First-principles data

crystal, symmetry, case, functional, remark, result, lab value
RhPdBi4, #8, -, r²SCAN, -, E_f -0.17 eV per atom, -
GdIr2Ge2, I4/mmm, -, r²SCAN, -, volumetric mass density 12.89 g/cm3; energy relative to the most stable decomposition products -19 meV per atom; E_coh per atom 6.03 eV per atom; Fermi-level density of states 0.34 per eV per atom, -
LaAgSi, #187, -, r²SCAN, -, volumetric mass density 6.39 g/cm3; energy relative to the most stable decomposition products 42 meV per atom; E_coh per atom 4.40 eV per atom; Fermi-level density of states 0.50 per eV per atom, -
Li7Co3O10, C2/m, element: O, r2SCAN+U, -, O EFG V_zz -11.68 10²¹ V/m²; η_Q(O) 0.48; C_Q(¹⁷O) 7.23 MHz; highest ¹⁷O nuclear quadrupole resonance frequency 2.08 MHz, -
cubic K2LiAlF6, #225, "gap: HSE06, wavelength: 150, thickness: 500", "r2SCAN with independent particles and HSE06's gap, where absorption reaches 1 per μm", 0.41 eV above the gap, photon energy at α = 1 × 10⁴ cm⁻¹ 10.63 eV, -
EuLu3Al4, #139, -, r²SCAN, -, cell volume per atom 22.4 Å³ per atom, -
TlSnI3, #161, -, HSE06, -, calculated smallest direct gap 1.64 eV, -
RbRuTeO6, #74, transition: Néel, "r2SCAN fit to orders, Monte Carlo", -, T_N (fit to magnetic configurations) 115 K, -
U2BN, #166, -, r²SCAN, -, calculated electronic band gap 0.00 eV, -
VFe3Si2, #164, -, r²SCAN, -, volumetric mass density 7.05 g/cm3; energy relative to the most stable decomposition products 12 meV per atom; E_coh per atom 4.99 eV per atom; Fermi-level density of states 0.35 per eV per atom, -
PbFCl-type BaBrF, -, -, "r2SCAN+U ΔSCF, scaled to measurement", -, position of the lowest-energy 4f-5d absorption band of Eu(II) 3.44 eV, -
Sr2CoGe2O7, P-421m, -, r2SCAN+U, the magnetic order is undecided, magnetic moment per atom 0.00 μB per atom, "saturation moment per atom = 0.275 μB (in a saturating field, along c, 1.4 K, pulsed-field magnetization)"
Th(PO2Cl2)(PO4), P21/c, -, r2SCAN+rVV10, -, E_f -2.67 eV per atom, -
Sr2(BH4)3F, #63, -, r²SCAN, -, E_f -0.71 eV per atom, -
RaTe, #225, -, HSE06, -, calculated electronic band gap 2.59 eV, -
NiGeSe, P213, -, r²SCAN, -, modulus of rigidity 72 GPa; elastic modulus (E) 177 GPa, -
Cs2HgCl4, #139, -, evGW0 from PBE, -, minimum vertical QP gap in eigenvalue-only self-consistent GW with fixed W (evGW0) 4.77 eV, -
Ba2CrCl6, #2, -, r2SCAN+rVV10, -, cell volume per atom 27.4 Å³ per atom, -
TlTaO3, #221, -, r2SCANh, -, cell volume per atom 13.1 Å³ per atom, -
Pa2CoP2, #194, -, r²SCAN, -, bulk modulus B_0 160 GPa, -
YPd2Be2, #139, -, r²SCAN, -, modulus of rigidity 55 GPa; elastic modulus (E) 142 GPa, -
ordered Cs0.5Li0.5Sn, #227, -, r²SCAN, -, cell volume per atom 38.4 Å³ per atom, -
ordered Cs0.5K0.5AuCl3, #8, -, HSEsol, -, cell volume per atom 30.2 Å³ per atom, -
Ruddlesden-Popper Ba2PbO4, -, -, r²SCAN, -, ΔE for O2 release 3.50 eV per molecule; weight fraction released as O2 in the first step 2.9 %, -